First-principles data

crystal & space group & theory & cell volume per atom [Å³ per atom] & measured \\
\hline
Ba3CaPt & P41 & DFT (r2SCAN) & 51.2 & - \\
YMnO3 & P21/c & r2SCAN+U & 12.7 & YMnO3 (P63cm): volume = 12.49 Å³/atom (diffraction) \\
Ga$_{3}$Ge$_{2}$PtScY$_{2}$ & Amm2 & DFT (r2SCAN) & 19.1 & - \\
Cu$_{11}$Si$_{4}$Y$_{3}$ & P6$_{3}$/mmc & DFT (r2SCAN) & 14.4 & - \\
BiClF$_{8}$ & P$\bar{1}$ & r2SCAN+rVV10 & 14.4 & volume = 15.43 Å³/atom (diffraction) \\
BiCl$_{6}$CuRb & C2 & r2SCAN+rVV10 & 30.6 & - \\
CuSrZn$_{2}$ & R$\bar{3}$m & DFT (r2SCAN) & 21.6 & - \\
CaNi$_{2}$O$_{5}$ & Pmmn & r2SCAN+U & 12.8 & - \\
Al$_{4}$AuGe$_{2}$Mg & R$\bar{3}$m & DFT (r2SCAN) & 19.2 & - \\
Al$_{2}$LaRh$_{2}$ & I4/mmm & DFT (r2SCAN) & 18.9 & - \\
Ag$_{2}$Cl$_{8}$IrLi & P2/m & r2SCAN+rVV10 & 22.0 & - \\
MgSb$_{2}$Sc$_{6}$ & P$\bar{6}$2m & DFT (r2SCAN) & 23.7 & - \\